We ran r2SCAN meta-GGA on BaAu5Zn in I-4m2 (remark: doubtful: two programs disagree under PBEsol) and found that its 193 nm refractive index is 1.282.
We ran HSE12s on Mg2GdPd in I4/mmm and found that its density of electronic states g(E) within roughly 0.4 eV on either side of the Fermi level is 0.452 states/eV per atom, its highest phonon frequency at q = 0 for the cell used in the calculation is 256.1 cm⁻¹ and its maximum spin magnetic moment on a single atom is 7.464 μ_B.
When Y2Ga4AlInN8 in Amm2 is calculated with r2SCAN meta-GGA (remark: doubtful), the hole conductivity effective mass (directional harmonic mean) is 2.388 m_e.
When SnGeS3 in P21/c is calculated with rSCAN, the theoretical bandgap energy is 1.64 eV. In experiments on SnGeS3 (P21/c), the band gap is 2.23 eV.
We ran r2SCAN meta-GGA on Ge4Sn4S2Te5Se in P2/m ((001) in-plane biaxial strain of +1.5%) and found that its lattice parameter a is 7.412 Å, its b is 4.290 Å, its c-axis length is 13.92 Å, its calculated density is 5.896 g/cc, its mean NN distance is 2.942 Å and its longest center-to-vertex distance in the S coordination polyhedron is 2.852 Å.
We ran SevenNet-l3i5 (machine-learned potential) on lithium peroxide in P6_3/mmc (initially wurtzite) and found that its ΔHf is -1.03 eV/atom. Experiment gives Li2O2 (hexagonal, P63/mmc) a formation enthalpy of -636 kJ/mol.
When SnS2 in Fd-3m (+1.2% shear strain between [001] and [110]) is calculated with DFT (PBEsol), the effective mass of electrons is 0.40 m_e.
We ran DFT (PBEsol) on Fe3PtNi4 in Pmmm and found that its theoretical bandgap energy is 0.00 eV.
We ran r2SCAN-L on ZnPtO3 in Cmmm and found that its effective mass of electrons is 0.61 m_e.
We ran DFT (PBEsol) on MnFe2PdCo2 in P4mm (remark: doubtful: it relaxed to a cell whose proportions differ from the given one's by over 8%) and found that its ΔHf is 0.01 eV/atom.
We ran optB88-vdW on TlGaF6 in R-3 ((0001) in-plane biaxial strain of -1.5%) and found that its effective mass of electrons is 0.63 m_e.
When HfCuSn in P6_3/mmc is calculated with DFT (PBEsol), the theoretical bandgap energy is 0.00 eV.
When Na3Mn2BiO6 in C2 is calculated with DD-r2SCANH, the theoretical bandgap energy is 2.60 eV.
We ran SevenNet-0 (machine-learned potential) on Ba2UMnS6 in Fm-3m (+0.5% [110] uniaxial strain) and found that its strain energy is 0.111 meV atom⁻¹ and its uniaxial stress (+ tensile, − compressive) is 0.282 GPa.
When zinc-blende beryllium telluride is calculated with r2SCAN meta-GGA, the effective mass of electrons is 0.36 m_e.
When orthorhombic potassium niobate ([001], [100] shear strain component = +1.5%) is calculated with r2SCAN meta-GGA (remark: doubtful: the cells may differ in a second way, such as a distortion that only some of them made, so their differences needn't come from the stated change), the effective mass of electrons is 0.56 m_e.